Computed values

At the r2SCAN+D3(BJ) level, rhombohedral YBr3 in #148 shows a c13 of 3.35 GPa, a c33 of 17.75 GPa, a c44 of 4.36 GPa and a Voigt-Reuss-Hill Poisson ratio ν_VRH of 0.273. At the PET-MAD-S 1.6 (machine-learned potential) level, a freestanding sheet of MgCl2 (isotropic in-plane strain of +0.5%) (remark: without LO-TO splitting) shows a highest optical phonon frequency at Γ of 386 cm⁻¹. According to r2SCAN meta-GGA, monoclinic ordered ZnSe0.5Te0.5 in #8 has a hole effective mass (harmonic mean over directions) of 0.278 m_e. At the r2SCAN+SOC level, cubic MoRu2Zn in #225 shows a density of electronic states g(E) within roughly 0.2 eV on either side of the Fermi level of 0.206 states/eV per atom. At the DFT-LDA level, monoclinic Ni2Co3Cu3Al2 in #6 (remark: doubtful: it includes the strain energy of another functional's geometry) shows a formation energy per atom of 0.08 eV per atom. According to r2SCAN meta-GGA, B2 RhIn (+0.5% uniaxial strain parallel to [111]) has a mean atomic volume of 16.6 Å3/atom. As measured, unstrained RhIn (Pm-3m) has a volume of 16.32 Å³/atom (diffraction). According to HSE06+D3(BJ), VSn2Se6 in C2/m has a computed VBM–CBM gap of 0.00 eV. According to r2SCAN meta-GGA, cubic Sc2Ru6B in #225 has a mean atomic volume of 14.2 Å3/atom. At the GGA-PBEsol level, Cr3VAl4 in P4/mmm shows an optical reflectance for 589 nm light of 52.11 %, a n(589 nm) of 3.109, an imaginary refractive index (589 nm) of 3.014, a n(193 nm) of 2.871 and an imaginary refractive index (193 nm) of 2.157. At the SCAN+rVV10 level, monoclinic Zr4SnSe10 in #12 (remark: doubtful: it includes the strain energy of another functional's geometry) shows a formation energy per atom of -1.27 eV per atom. At the PBEsol+DMFT level, tetragonal MnNb2O6 in #136 (fixed CuNb2O6 cell) shows a max. long-lived d moment (PM state) of 4.754 Bohr magnetons and a largest instantaneous d-shell moment m_inst of 4.780 Bohr magnetons. According to r2SCAN meta-GGA, orthorhombic WV2C in #63 has a computed VBM–CBM gap of 0.00 eV.